ReMoSe4 (P-3m1) by PBE+D3(BJ) => mean atomic volume 19.4 Å3/atom
VGe₂Sb (R3m, No. 160) by DFT-PBEsol => mean atomic volume 19.2 Å3/atom
Ag₂PtH₂ (Immm, No. 71) by DFT-PBEsol => mean atomic volume 11.4 Å3/atom
rock-salt SrS (Fm-3m) by DFT-PBE => mean atomic volume 27.7 Å3/atom [expt.: volume 27.26 Å³/atom (diffraction)]